Computed values

At the HSE06 level, Li2Ag3ReO6 in C2/m shows a static dielectric constant of 40.3.
According to r2SCANh, HgZn4Si5As10 in P1, no. 1 has a static dielectric constant of 12.8.
According to r2SCAN+U, with HSE06's ε∞, eskolaite (Cr2O3) has a static dielectric constant of 10.2. In the lab, it shows a static permittivity of 11.9.
According to r2SCAN0, orthorhombic Ba2SiO4 in Pnma has a static dielectric constant of 15.2.
According to HSEsol, GeS in P63mc, no. 186 has a static dielectric constant of 7.7. In the lab, GeS (Pnma) shows a static permittivity of 25.1 (along c).
At the r2SCANh level, AcPSe3 in P21/m, no. 11 shows a static dielectric constant of 15.4.
At the r2SCANh level, BaNbO2N in P31, no. 144 shows a static dielectric constant of 37.2.
According to PBEsol, Hf3TiO8 in P-43m, no. 215 has a static dielectric constant of 31.2.
At the HSEsol level, chalcopyrite CdSiAs2 in I-42d, no. 122 shows a static dielectric constant of 12.7.
At the r2SCANh level, Ca2RhVO6 in P21/c, no. 14 shows a static dielectric constant of 58.7.
At the r²SCAN level, MgAl3GeN5 in C2221, no. 20 shows a static dielectric constant of 8.2.
At the r2SCAN+U, with HSE06's ε∞ level, CsCr3O8 in Pnma shows a static dielectric constant of 7.7.
At the r2SCAN0 level, ScTaO4 in C2/m, no. 12 shows a static dielectric constant of 14.7.
According to HSEsol, BaHf2SnS6 in Pmn21, no. 31 has a static dielectric constant of 36.4.
According to r2SCAN0, HgSi2O5 in P21/c, no. 14 has a static dielectric constant of 4.5.
At the r2SCANh level, TiTaO3N in P212121, no. 19 shows a static dielectric constant of 30.3.
At the r²SCAN level, NaSbSe2 in R-3m shows a static dielectric constant of 120.4.
At the HSE06 level, Pb2TiO3(TeO3) in R3, no. 146 shows a static dielectric constant of 38.9.
At the r²SCAN level, Al2TiO5 in Pnma, no. 62 shows a static dielectric constant of 12.7.
At the r²SCAN level, Pb2Hf7O16 in R-3, no. 148 shows a static dielectric constant of 30.0.
At the HSE06 level, Zr3TiNb4O12N4 in P1 shows a static dielectric constant of 33.7.
According to r2SCANh, CdGa18P18S in P1 has a static dielectric constant of 11.0.
At the r²SCAN level, Nd2Zr3O9 in P-1, no. 2 shows a static dielectric constant of 25.6.
According to r²SCAN, TaO(PO4) in Cc, no. 9 has a static dielectric constant of 54.3.
According to r2SCAN+U, with HSE06's ε∞, FeVO4-IV has a static dielectric constant of 37.3.
According to r²SCAN, RbKBa2Ti2Nb2O12 in Pm, no. 6 has a static dielectric constant of 35.8.
According to r²SCAN, LiBiS2 in R-3m, no. 166 has a static dielectric constant of 181.0.
According to r²SCAN, Y2MgHfO6 in P21/c has a static dielectric constant of 21.6.
At the r²SCAN level, Hf9Ti2Sn5O32 in P2, no. 3 shows a static dielectric constant of 20.6.
At the B3LYP level, Li2Ti3Pd2AuInAl2 in P3m1, no. 156 shows a static dielectric constant of 32.4.
At the r²SCAN level, HBO2 in P21, no. 4 shows a static dielectric constant of 6.2. In experiments on HBO2 (HBO2-II, P21/c), the static permittivity is 4.21 (ceramic, microwave frequency, 94.7% dense, cold sintered at 120 °C).
According to r²SCAN, SiO2 in Ama2, no. 40 has a static dielectric constant of 3.8. Experiment gives SiO2 (amorphous, silica glass) a static permittivity of 3.8 (298 K).